Calculated properties

When ordered ZnSe0.5Te0.5 (P-4m2) is calculated with HSE06@PBE, the computed bandgap is 1.69 eV. In the lab, ZnSe0.5Te0.5 (alloy, F-43m) shows a band gap of 2.12 eV.

We ran DFT (PBE) on ordered Si0.25Ge0.75 (P-4m2) (-3% biaxial strain parallel to (001), zero out-of-plane strain) and found that its computed bandgap is 0.31 eV.

We ran HSE06@PBE on F2H2InLi (R3m) (pressurized to 2 GPa) and found that its computed bandgap is 3.21 eV.

We ran r2SCAN meta-GGA on CaO6SrTiZr (F-43m) and found that its computed bandgap is 2.94 eV.

We ran GW (G₀W₀@PBE) on MoSeTe (P-6m2) ((0001)-plane biaxial strain: +2%) and found that its computed bandgap is 0.72 eV.

We ran HSE06 hybrid DFT on F4MnNi (Cmmm) ((100)-plane biaxial strain: +2.25%) and found that its computed bandgap is 4.02 eV.

We ran HSE06@PBE on ordered GaTe0.25Se0.75 (P3m1) and found that its computed bandgap is 1.10 eV.

We ran DFT (PBEsol) on Mg2TiSiO6 (R3) (+3% uniaxial strain along [0001], other dimensions held) and found that its computed bandgap is 3.32 eV.

We ran HSE06@PBE on wurtzite ZnTe (P63mc) and found that its computed bandgap is 2.25 eV. Experiment gives ZnTe (P63mc) a band gap of 2.3 eV (nanostructure, micro-photoluminescence of single nanowires at room temperature).

When defect chalcopyrite mercury gallium selenide ((001)-plane biaxial strain: -2%) is calculated with PBE0@PBE, the computed bandgap is 2.47 eV. Experimentally, unstrained HgGa2Se4 (I-4) has a band gap of 1.95 eV (300 K, unpolarized, optical absorption).

When CaMnSe2 (I4_1/amd) is calculated with HSE06 hybrid DFT, the computed bandgap is 2.57 eV.

When platinum ditelluride (P-3m1) ((10-10)-plane biaxial strain: +1%) is calculated with DFT-LDA, the computed bandgap is 0.00 eV. When PtTe2 (layered 1T, P-3m1) is measured, the band gap is 0.5 eV (monolayer, scanning tunneling spectroscopy).

When GeInO7ScSi (P1) is calculated with HSE06 hybrid DFT, the computed bandgap is 5.17 eV.

We ran DFT (PBE) on ordered InP0.125As0.875 (R3) (under uniaxial strain of -1.5% in the [1-100] direction) and found that its computed bandgap is 0.00 eV.

We ran HSE06@PBE on GeHfO4 (Cmmm) and found that its computed bandgap is 3.22 eV.

When a 2D sheet of CrO6W (in-plane strain: +2%, biaxial) is calculated with DFT (PBE), the computed bandgap is 0.85 eV.